Computed values

As measured, CdTe (P63mc) has a band gap of 1.47 eV (film, UV-Vis absorption).
Task: estimate the DD-r2SCANH result for the point defect S_Te in wurtzite CdTe (substituted fraction x = 1/18).
Answer: computed largest Eg near the Fermi energy 1.884 eV and computed HOMO-LUMO energy gap ΔEHL 1.884 eV

Task: estimate the r2SCANh result for NiSeO4 (Cmcm).
Answer: computed largest Eg near the Fermi energy 3.551 eV, computed HOMO-LUMO energy gap ΔEHL 3.551 eV and maximum local spin moment 1.748 μ_B

Task: estimate the MS-B86bl result for the point defect Sn_P (site 2 of 3) in In4Al2P3As3 (Pmm2) (substituted fraction x = 1/6).
Answer: computed largest Eg near the Fermi energy 0.449 eV and computed HOMO-LUMO energy gap ΔEHL 0.000 eV

Experimentally, undoped Cu3AsS4 (Pmn21) has a band gap of 1.24 eV.
Q: What does HSE06 give for the point defect Te_S (site 2 of 3) in enargite Cu3AsS4 (substituted fraction x = 1/16)?
A: The computed largest Eg near the Fermi energy is 0.997 eV.

Task: estimate the SG4 result for I substituting for Te in Na3TeH (P63/mmc) (1 in 6).
Answer: computed largest Eg near the Fermi energy 2.254 eV and computed HOMO-LUMO energy gap ΔEHL 0.000 eV

Q: What does PBEsol give for a neutral O vacancy (site 7 of 10) in TaNbV2O10 (P1) (28-atom cell) (remark: doubtful: it relaxed to a cell whose proportions differ from the given one's by over 8%)?
A: The computed largest Eg near the Fermi energy is 1.489 eV and the computed HOMO-LUMO energy gap ΔEHL is 0.127 eV.

Q: What does HSE06+SOC give for S substituting for Br in AcHBrI (R3m) (1 in 7)?
A: The computed largest Eg near the Fermi energy is 3.621 eV, the net spin magnetisation per cell is 0.948 μ_B, the maximum local spin moment is 0.444 μ_B and the maximum absolute local orbital moment is 0.008 μ_B.

Task: estimate the HSE06 result for the neutral point defect V_O in MgLaNO (Pmc2_1) (simulation box of 32 atoms).
Answer: computed largest Eg near the Fermi energy 1.225 eV and computed HOMO-LUMO energy gap ΔEHL 1.225 eV

Task: estimate the LDA result for the point defect Si_Al in CaAl2Se4 (Cccm) (substituted fraction x = 1/12).
Answer: computed largest Eg near the Fermi energy 1.780 eV and computed HOMO-LUMO energy gap ΔEHL 0.000 eV

Task: estimate the HSE06 result for YSc4AlN6 (C2/m).
Answer: computed largest Eg near the Fermi energy 1.259 eV and computed HOMO-LUMO energy gap ΔEHL 1.259 eV

Q: What does HSE06 give for Mg2Cd2Zn4AsTe7 (Cm) (pair in the middle configuration)?
A: The computed largest Eg near the Fermi energy is 1.863 eV and the computed HOMO-LUMO energy gap ΔEHL is 0.000 eV.

Task: estimate the HSEsol+SOC result for the point defect Bi_Cu in wurtz-stannite Cu2HgSiSe4 (substituted fraction x = 1/8).
Answer: computed largest Eg near the Fermi energy 0.610 eV and computed HOMO-LUMO energy gap ΔEHL 0.379 eV

Task: estimate the MS-PBEl result for the neutral point defect V_Al (site 3 of 4) in ordered AlP0.25As0.75 (Pm) (simulation box of 32 atoms).
Answer: computed largest Eg near the Fermi energy 1.469 eV and computed HOMO-LUMO energy gap ΔEHL 0.075 eV

Q: What does TM give for Cd4Zn4S7Te (Pm)?
A: The computed largest Eg near the Fermi energy is 0.576 eV and the computed HOMO-LUMO energy gap ΔEHL is 0.576 eV.

Q: What does HSE06 give for the point defect Ir_V in NbVO5 (Pnma) (substituted fraction x = 1/4)?
A: The computed largest Eg near the Fermi energy is 2.052 eV and the computed HOMO-LUMO energy gap ΔEHL is 2.052 eV.

Q: What does HSE06 give for the neutral point defect V_Se (next to 4 Zn) in HgZn3S3Se (R3m) (simulation box of 48 atoms)?
A: The computed largest Eg near the Fermi energy is 1.581 eV and the computed HOMO-LUMO energy gap ΔEHL is 1.581 eV.